DFT results

Crystal & Symmetry & Theory & E_form [eV per atom] & lab value \\
\hline
orthorhombic Pb2ZrTiO6 (PZT 50/50) & Pmm2, no. 25 & HSE & -2.44 & - \\
Cu2PO4 & I-42m & vdW-DF3-opt2 & -1.45 & - \\
rhombohedral ScInF6 & R-3, no. 148 & r2SCAN+U & -3.54 & - \\
rock-salt calcium sulfide & Fm-3m, no. 225 & rev-vdW-DF2 & -2.31 & formation enthalpy = -480 kJ/mol, or -2.5 eV/atom (298 K) \\
hexagonal LuIr3Be2 & P6/mmm, no. 191 & GGA-PBE & -0.63 & - \\
triclinic LiY2TeBr5 & P1, no. 1 & rev-vdW-DF2 & -1.67 & - \\
MnIr2Al4 & I41/amd & r²SCAN & -0.83 & - \\
orthorhombic NaAuSn & Pnma, no. 62 & r²SCAN & -0.39 & - \\
triclinic LiGaB2O5 & P1, no. 1 & r²SCAN & -2.34 & - \\
orthorhombic BaSr2As2 & Pnma, no. 62 & r²SCAN & -1.30 & - \\
monoclinic N2S3Cl2 (thiodithiazyl dichloride) & P21, no. 4 & r2SCAN+D4 & 0.16 & - \\
hexagonal SrPd3Ge2 & P6/mmm, no. 191 & r²SCAN & -0.66 & - \\